Calculated properties

| Crystal | Symmetry | measured | Functional | Atomic volume [Å³/atom] |
|---|---|---|---|---|
| Fe2HfN3 | R3m | - | r²SCAN | 11.6 |
| AlSI | Pca21 | - | r²SCAN | 32.6 |
| vacancy-ordered double perovskite Cs2PtBr6 | - | - | rev-vdW-DF2 | 33.3 |
| ZrBr2 | P-1 | - | r²SCAN+rVV10 | 27.5 |
| LiCo3Rh4 | P-6m2 | - | r²SCAN | 12.7 |
| K3AlH6 | P2_1/c | - | r²SCAN | 15.2 |
| LuOs2Be4 | P4_2/mnm | - | r²SCAN | 12.5 |
| orthorhombic AgInS2 | - | volume = 24.22 Å³/atom (diffraction) | HSEsol | 23.9 |
| CrP2O6 | I4_122 | - | PBE | 29.2 |
| MnFeCo | Pnma | - | r²SCAN | 12.3 |
| HgBO2 | P2_1/c | - | r²SCAN+rVV10 | 13.5 |
| PdSBr2 | P-1 | - | r²SCAN+rVV10 | 24.9 |